Calculated properties

At the HSE06, changed by as much as spin-orbit coupling changes PBE's level, vacancy-ordered double perovskite Cs2PtI6 (gap: HSE06, wavelength: 589, thickness: 500) shows a computed band-gap energy (incl. SOC) of 1.08 eV. When Cs2PtI6 (Fm-3m) is measured, the optical gap is 1.3 eV (powder, UV-vis-NIR with integrating sphere).

At the HSE06 (with r²SCAN's spin-orbit coupling added) level, Bi2CuO2Br3 (Cmcm) (gap: HSE06, wavelength: 589, thickness: 500) shows a computed band-gap energy (incl. SOC) of 1.14 eV and a computed offset of the smallest direct gap above the band gap in the presence of spin-orbit interaction of 0.56 eV.

At the HSE06, changed by as much as spin-orbit coupling changes PBE's level, Pb2OF2 (Pnma) (gap: HSE06, wavelength: 589, thickness: 500) shows a computed band-gap energy (incl. SOC) of 3.72 eV.

According to HSE06, sodium lithium rhenium oxide (Na3LiRe4O16) (P2/m) has a computed band-gap energy (incl. SOC) of 5.94 eV, a ρ of 4.51 g/cm3 and a ΔE vs. competing phases of 10 meV per atom.

At the HSE06, changed by as much as spin-orbit coupling changes PBE's level, lutetium silver gold telluride (Lu2AgAuTe4) (P2_1) (gap: HSE06, wavelength: 589, thickness: 500) shows a computed band-gap energy (incl. SOC) of 1.34 eV.

According to r²SCANh, barium hafnium titanium oxide (Ba4HfTi3O12) (R3m) has a computed band-gap energy (incl. SOC) of 3.47 eV, a ρ of 6.71 g/cm3 and a ΔE vs. competing phases of 8 meV per atom.

According to HSEsol, cesium gold antimonide (Cs3Au3Sb2) (R-3m) has a computed band-gap energy (incl. SOC) of 1.58 eV and a ΔE vs. competing phases of -39 meV per atom.

According to HSE06, changed by as much as spin-orbit coupling changes PBE's, PtS2 (P21/c) (gap: HSE06, wavelength: 1550, thickness: 500) has a computed band-gap energy (incl. SOC) of 2.39 eV. In experiments on PtS2 (P-3m1), the band gap is 0.95 eV.

At the HSE06, changed by as much as spin-orbit coupling changes PBE's level, scandium rhodium oxide (Sc3RhO6) (R-3) (gap: HSE06, wavelength: 589, thickness: 500) shows a computed band-gap energy (incl. SOC) of 3.86 eV.

According to HSEsol, barium lead fluoride (BaPb2F6) (P-6) has a computed band-gap energy (incl. SOC) of 4.83 eV and a ΔE vs. competing phases of 38 meV per atom.